Calculated properties

formula  symmetry  system  functional  remark  volume per atom [Å3/atom]  observed
rhombohedral CoPt  R-3m, No. 166  at 10 GPa  PBEsol  -  13  CoPt (P4/mmm) at ambient pressure: volume 13.34 Å³/atom (diffraction)
rhombohedral Bi$_2$RuTiO$_6$  R-3m, No. 166  at 6 GPa  MACE-MPA-0+D3(BJ) (machine-learned potential)  doubtful: it relaxed to a cell whose proportions differ from the given one's by over 8%  12  -
NiAs-type MgTe  P63/mmc  -  vdW-DF3-opt1  -  26  MgTe (P63mc): volume 32.42 Å³/atom (diffraction)
hexagonal NiGaO$_3$  P6$_3$/mmc, No. 194  -  r2SCAN  -  10  -
tetragonal Mn$_2$RuAuSb$_2$  P-4m2, No. 115  +2% uniaxial strain along [110]  r2SCAN  -  20  -
orthorhombic SrTaNO$_2$  Pmc2$_1$, No. 26  -2% uniaxial strain along [010]  PBEsol  -  13  -
monoclinic ZrTi$_2$GeO$_8$  Cm, No. 8  at 5 GPa  PBEsol  -  12  -
rhombohedral MgLuPd$_4$In$_2$  R-3m, No. 166  +0.75% uniaxial strain along [0001]  r2SCAN  -  18  -